L12-ordered CoPt3 was studied in revTPSS, where its volume equals 14.2 Å³/atom. When CoPt3 (Pm-3m) is measured, the volume is 14.06 Å³/atom (diffraction).
Within optB88-vdW, CsSCN [No. 62] is found to have a volume of 25.7 Å³/atom. In the lab, it shows a volume of 26.31 Å³/atom (diffraction).
Ca5(BO3)3F [No. 8] was studied in r2SCAN0, where its lattice constant a equals 8.098 Å, its lattice constant b equals 15.981 Å, its lattice constant c equals 3.523 Å and its cell angle β equals 100.80 degrees. Experimentally, it has a = 8.129, b = 16.051, c = 3.539 Å (diffraction structure determination, on the paper's own axes).
Mn3O4 [I41/amd] was studied in PBEsol, where its volume equals 10.8 Å³/atom. As measured, it has a volume of 11.25 Å³/atom (295 K, diffraction).
Within optB86b-vdW, scheelite SrWO4 [No. 88] is found to have a volume of 14.7 Å³/atom.
Within HSEsol, ilmenite-type CoTiO3 is found to have a volume of 10.0 Å³/atom. Experimentally, CoTiO3 (R-3) has a volume of 10.31 Å³/atom (diffraction).
Within r2SCAN+D4, cubic Laves phase GdRh2 is found to have a net magnetic moment of 2.34 μB/atom. Measurements on it find a saturation moment per atom of 2.343 μB (magnetisation in fields up to 50 kOe).
Within r2SCAN+rVV10, α-Al2O3 [R-3c] is found to have a formation energy of -3.37 eV/atom. In experiments on it, the formation enthalpy is -1669.8 kJ/mol (α, 298 K).
Within r2SCAN0, NiO [Fm-3m] is found to have a TO phonon at Γ of 406 cm⁻¹. Measurements on it find a zone-centre TO phonon of 401 cm⁻¹ (298 K, infrared absorption).
ScAu [No. 221] was studied in r2SCANh, where its volume equals 19.3 Å³/atom. In the lab, it shows a volume of 19.14 Å³/atom (diffraction).
olivine Tm2ZnS4 was studied in vdW-DF2, where its formation energy equals -1.88 eV/atom.
Within PBE+D3, La10OSe14 [No. 142] is found to have a formation energy of -2.19 eV/atom.
lime (CaO) was studied in B3LYP (remark: of the electrons alone, at long wavelengths), where its refractive index equals 1.82 and its birefringence equals 0.000. In experiments on it, the refractive index is 1.84 (lime, average index).
rock-salt MnO [Fm-3m] was studied in r2SCAN+D4, where its spin moment of Mn equals 4.17 μB. Measurements on MnO (Fm-3m) find an ordered moment of 5 μB (for Mn, neutron diffraction).
Within HSE06, corrected for spin-orbit coupling, fluorite-type AuGa2 is found to have a formation energy of -0.26 eV/atom.
spinel CdCr2S4 [No. 227] was studied in r2SCAN+D3 (remark: D3 may have made this false), where its net magnetic moment equals 0.86 μB/atom. Experiment gives it a saturation moment per atom of 0.843 μB (spinel).
Within LDA, L12 YPd3 [Pm-3m] is found to have a formation energy of -0.89 eV/atom. Experiment gives it a formation enthalpy of -316 kJ/mol (direct synthesis calorimetry).
Ti5Si3 [No. 193] was studied in B3LYP, where its spin moment of Ti equals 0.00 μB.
cubic GaV4Se8 was studied in r2SCAN+rVV10, where its lattice constant a equals 10.148 Å. In the lab, it shows a = 10.135 Å (diffraction).
Within PBEsol, Li2B4O7 [No. 110] is found to have an isotropic shear modulus of 42.0 GPa, an isotropic Young's modulus of 91.2 GPa, an isotropic Poisson's ratio of 0.0863, an elastic constant C11 of 122 GPa, an elastic constant C12 of -0.6 GPa and an elastic constant C13 of 21.2 GPa. Measurements on Li2B4O7 (I41cd) find a C11 of 135 GPa (single crystal, constant electric field), a C12 of 3.57 GPa (tetragonal (4mm), single crystal) and a C13 of 33.5 GPa (tetragonal (4mm), single crystal).
Within rVV10, α-CuSCN is found to have a volume of 16.6 Å³/atom. In the lab, it shows a volume of 16.53 Å³/atom (diffraction).
Within BLYP, Reuss's bound, as under hydrostatic pressure, Tl3AsSe3 [No. 160] (remark: it relaxed far from the starting structure) is found to have a bulk modulus of 2 GPa.
Within PBE, β-Ge3N4 [No. 176] is found to have a lattice constant a of 8.130 Å and a lattice constant c of 3.114 Å. Experimentally, it has a = 8.038, c = 3.074 Å (powder).
kagome FeGe was studied in PET-OMATPES (a learned potential that was trained on r2SCAN), at its own relaxed structure and not DFT's, where its formation energy equals 0.00 eV/atom.
Within optB86b-vdW, zinc-blende MgS is found to have a formation energy of -1.51 eV/atom. Experimentally, MgS (Fm-3m) has a formation enthalpy of -346 kJ/mol, or -1.793 eV/atom (298.15 K).
Within B3LYP, Cs3Bi2I6Cl3 [No. 164] (structure from r2SCAN with the rVV10 vdW correction) (remark: it relaxed far from the starting structure) is found to have a calculated band gap of 3.04 eV. As measured, it has a band gap of 2.07 eV.
Within r2SCAN0, D03-ordered Fe3Al is found to have a lattice constant a of 5.896 Å. When Fe3Al (Fm-3m) is measured, a = 5.78 Å (DO3, given for 25-35 at.% Al).
Within PBEsol, BaSm2ZnO5 [No. 62] is found to have a volume of 14.3 Å³/atom. Experiment gives it a volume of 14.66 Å³/atom (diffraction).
Within optB86b-vdW, zinc-blende HgSe is found to have a volume of 29.8 Å³/atom. Experiment gives it a volume of 28.15 Å³/atom (diffraction).
Tl2TeI6 [P21/c] was studied in optB88-vdW, where its lattice constant a equals 7.783 Å, its lattice constant b equals 8.320 Å, its lattice constant c equals 13.710 Å and its cell angle β equals 123.78 degrees. Experimentally, Tl2TeI6 (P21/c) has a = 7.765, b = 8.174, c = 13.756 Å (X-ray powder diffraction, on the paper's own axes).
Within HSE06, Heusler Co2TiGa is found to have a spin moment of Co of 1.62 μB.
Within AM05, antifluorite Mg2Ge [No. 225] is found to have a bulk modulus of 52 GPa. Experiment gives it a bulk modulus of 54.6 GPa (Voigt average from measured stiffnesses).